Simulation summary

rhombohedral In<sub>3</sub>Se<sub>4</sub> (space group R-3m), wavelength: 633, thickness: 10
functional: DFT (r2SCAN)
color coordinate a*: -4
b* (yellowness/blueness): -9
CIELAB chroma C*<sub>ab</sub>: 10
solar absorptance of a flat surface: 62 %
luminous transmittance in daylight (10 nm film): 64 %
spectral bandwidth of optical hyperbolicity: 0.85 eV

Li2Ga2GeS6 (space group Fdd2)
functional: r2SCAN+rVV10
net magnetic moment μ: 0.00 Bohr magnetons per atom

orthorhombic Er<sub>4</sub>SiTe<sub>3</sub> (space group Cmmm)
functional: r2SCAN, from the optical spectrum
Drude plasma frequency: 3.58 eV

trigonal VFe<sub>4</sub>Co (space group P3m1), (10-10) face
functional: DFT (r2SCAN)
γ<sub>surf</sub>: 2.75 J m⁻²

tetragonal WMo<sub>2</sub>O<sub>6</sub> (space group P4<sub>2</sub>/mnm)
functional: hybrid DFT (HSE06)
remark: without scattering by spins
κ<sub>L</sub> along a at 300 K (HSE06, BTE): 8.69 W/m·K
κ<sub>L</sub> along b at 300 K (BTE, HSE06): 8.69 W/m·K
lattice thermal cond. κ<sub>latt</sub> ∥ c (T = 300 K, HSE06, Boltzmann eq.): 5.96 W/m·K
average lattice thermal conductivity without isotope scattering at 300 K from the Boltzmann transport equation using HSE06: 7.88 W/m·K
lattice contribution to the thermal conductivity at 300 K, maximum over all directions (Boltzmann transport, HSE06): 8.69 W/m·K

orthorhombic Ca<sub>3</sub>Ge<sub>2</sub>O<sub>7</sub> (space group Cmc2<sub>1</sub>), temperature: 300, grain: 20, mass of: Ge, mass: 118.7
functional: Boltzmann equation in r2SCAN, with Ge's mass set to 118.7
average lattice thermal conductivity at 300 K for a grain size of 20 nm (BTE, r2SCAN, atomic mass of one element modified): 2.63 W/m·K

trigonal Ti<sub>3</sub>Cu<sub>4</sub>Al<sub>2</sub> (space group P-3m1)
functional: DFT (r2SCAN)
mean atomic volume: 13.9 Å3/atom

Er2FeGe4 (space group Amm2)
functional: r2SCAN+rVV10
ΔH<sub>f</sub>: -0.59 eV per atom

tetragonal Fe<sub>3</sub>Ni<sub>13</sub> (space group P4/mmm)
functional: DFT (r2SCAN)
elastic shear modulus: 105 GPa
tensile modulus: 271 GPa

monoclinic Cu<sub>2</sub>ZnSiSeS<sub>3</sub> (space group Cm)
functional: DD-RSH-CAM with spin-orbit coupling
calculated difference between the lowest direct and fundamental band gaps (E<sub>dir</sub> − E<sub>g</sub>) in DD-RSH-CAM: 0.00 eV

tetragonal CuGaSiSe<sub>4</sub> (space group I-4)
functional: Boltzmann equation in r2SCAN
proportion of κ<sub>L</sub> due to wave-like phonon tunnelling at 300 K (Boltzmann equation, r2SCAN): 1.07 %
lattice thermal conductivity anisotropy ratio κ<sub>max</sub>/κ<sub>min</sub> at 300 K (BTE, r2SCAN): 1.40
lowest directional κ<sub>L</sub> at 300 K (r2SCAN, phonon BTE): 6.40 W/m·K
r2SCAN Boltzmann-equation mean phonon linewidth relative to frequency at 300 K: 1.43 %
mean phonon thermal conductivity at 300 K calculated with the r2SCAN functional: 7.3 W/m·K

monoclinic ZrNi<sub>3</sub>Ge<sub>2</sub> (space group C2/m)
functional: DFT (r2SCAN)
fraction of the positive contribution to thermal expansion canceled by modes with negative Grüneisen parameters at 300 K (r2SCAN): 1 %
r2SCAN full-QHA average linear CTE at 300 K: 11.0 ppm/K

tetragonal Ti<sub>3</sub>Mn<sub>2</sub>Rh (space group P4/mmm)
functional: DFT (r2SCAN)
middle principal plasma frequency normalised by the highest: 1
solar absorptance of a flat surface: 42 %
luminous transmittance in daylight (200 nm film): 0.00 %
−ε<sub>1</sub>/ε<sub>2</sub> at 555 nm: 0.00
R(555 nm): 54 %
reflectance contrast between polarisations at 555 nm: 4 points

monoclinic Li<sub>4</sub>Sr<sub>2</sub>MgSi<sub>2</sub>N<sub>6</sub> (space group C2/m)
functional: hybrid DFT (HSE06)
calculated E<sub>g</sub>^dir: 4.26 eV

orthorhombic Na<sub>3</sub>AlP<sub>2</sub> (space group Ibam), bands: r2scan, direction: fastest, kelvin: 300, field: 100, length: 50
functional: Monte Carlo on r2SCAN's valleys
remark: with couplings borrowed from higher states
Monte Carlo electron mobility along the field: 53 cm² V⁻¹ s⁻¹

tetragonal Ag<sub>2</sub>GaBO<sub>4</sub> (space group I-4)
functional: r2SCAN+rVV10
crystallographic density D<sub>x</sub>: 6.73 g/cm^3
decomposition energy (negative if stable): 75 meV per atom
E<sub>coh</sub>: 4.90 eV per atom

orthorhombic TeO<sub>2</sub> (tellurium dioxide) (space group P2<sub>1</sub>2<sub>1</sub>2<sub>1</sub>)
functional: hybrid DFT (HSE06)
calculated E<sub>g</sub>^dir: 4.41 eV
observed: TeO2 (alpha-TeO2 (paratellurite), P41212): smallest direct gap = 3.79 eV (powder, diffuse reflectance spectroscopy)

trigonal Th<sub>2</sub>(CN<sub>2</sub>)N<sub>2</sub> (space group P-3m1)
functional: hybrid DFT (HSE06)
ΔH<sub>f</sub>: -1.36 eV per atom

orthorhombic YUB<sub>8</sub> (space group Cmmm)
functional: DFT (r2SCAN)
elastic shear modulus: 169 GPa
tensile modulus: 390 GPa

tetragonal FePd<sub>15</sub>Cu<sub>4</sub> (space group P4/mmm)
functional: r2SCAN, with independent particles
film k at 193 nm: 1.53
thin-film refractive index (n) at λ = 193 nm: 0.93

tetragonal MgGa (space group I4<sub>1</sub>/a)
functional: DFT (r2SCAN)
elastic shear modulus: 23 GPa
tensile modulus: 61 GPa

monoclinic Cs<sub>2</sub>Ti<sub>4</sub>O<sub>9</sub> (cesium tetratitanate) (space group C2/m)
functional: DFT (r2SCAN)
lattice thermal conductivity along the a axis at 300 K from the Boltzmann transport equation with r2SCAN: 0.98 W/m·K
lattice contribution to the thermal conductivity along b at 300 K (Boltzmann transport, r2SCAN meta-GGA): 4.13 W/m·K
c-axis κ<sub>lat</sub> at 300 K from first-principles Boltzmann transport (r²SCAN): 2.23 W/m·K
MFP below which phonons contribute 50% of κ<sub>lat</sub> at 300 K (r²SCAN, BTE): 8.0 nm
mean κ<sub>lat</sub> at 300 K with no phonon–isotope scattering (r2SCAN phonon BTE): 2.45 W/m·K
four-phonon (4ph) share of scattering among the phonons responsible for heat transport at 300 K from the Peierls–Boltzmann equation in r2SCAN: 7.1 %

Ga4GeSb2Te (space group I-42m)
functional: HSE06 with spin-orbit coupling
calculated electronic band gap: 0.68 eV

cubic CaHfF<sub>6</sub> (space group Fm-3m)
functional: full matrix elements in PBEsol, on HSE06's bands
hole mobility μ<sub>h</sub> (full matrix elements): 0.5 cm² V⁻¹ s⁻¹

CrTa2O6 (space group P21/c)
functional: r2SCAN+U
elastic shear modulus: 82 GPa
tensile modulus: 212 GPa

tetragonal V<sub>2</sub>O<sub>5</sub> (vanadium pentoxide) (space group P4/n)
functional: HSEsol
electronic part of the relative permittivity (ε<sub>el</sub>): 4.65
wavenumber of the lowest optical phonon at the Γ point: 85 cm⁻¹
wavenumber of the highest vibrational mode at the Brillouin zone center with TO–LO splitting: 1142 cm⁻¹
maximum principal value of the vanadium Born effective charge tensor: 7.89 e
largest principal refractive index: 2.28
observed: V2O5 (Pmmn): electronic permittivity = 4

ZrVO4 (space group P2/c)
functional: r2SCAN+U
remark: without scattering by spins
κ<sub>L</sub> along a at 600 K (BTE, r2SCAN+U): 4.93 W/m·K
lattice thermal conductivity along the b axis at 600 K (BTE, r2SCAN+U): 3.41 W/m·K
lattice thermal conductivity along the c axis at 600 K (BTE, r2SCAN+U): 5.32 W/m·K
largest principal value of the r2SCAN+U BTE lattice thermal conductivity tensor at 600 K: 5.48 W/m·K
average κ<sub>L</sub> at 600 K without isotope scattering (r2SCAN+U, phonon BTE): 4.59 W/m·K

AcIn4 (space group Imma)
functional: G0W0 from r2SCAN
τ<sub>e</sub> at 2 eV (G₀W₀): 11.5 fs
single-shot GW inelastic MFP of excited electrons at 2 eV: 8.6 nm
single-shot GW inelastic MFP of excited electrons at 5 eV: 1.2 nm
G0W0 quasiparticle lifetime of holes 2 eV below the Fermi level: 7.6 fs
hole IMFP at 2 eV (G0W0): 4.3 nm

hexagonal BiTa<sub>7</sub>O<sub>19</sub> (space group P-6c2)
functional: DFT (r2SCAN)
ΔH<sub>f</sub>: -2.95 eV per atom

orthorhombic Ca<sub>2</sub>Pt<sub>2</sub>Ag (space group Immm)
functional: DFT (r2SCAN)
bulk modulus K: 86 GPa

cubic CoScTe (space group F-43m), temperature: 300
functional: Boltzmann equation in the hybrid HSE06
mean phonon thermal conductivity at 300 K from Boltzmann transport with the HSE06 hybrid functional: 16.81 W/m·K
lattice contribution to the thermal conductivity at 300 K, minimized over direction (Boltzmann equation, HSE06 hybrid functional): 16.81 W/m·K
lattice thermal conductivity anisotropy ratio κ<sub>max</sub>/κ<sub>min</sub> at 300 K (BTE, HSE06): 1.00
average phonon linewidth as a percentage of frequency at 300 K from a BTE calculation at the HSE06 level: 0.40 %
off-diagonal fraction κ<sub>OD</sub>/κ<sub>L</sub> at 300 K from phonon Boltzmann transport at the HSE06 level: 0.37 %

tetragonal Ga<sub>4</sub>GeSb<sub>2</sub>Se (space group I-4)
functional: DFT (r2SCAN)
mean atomic volume: 26.2 Å3/atom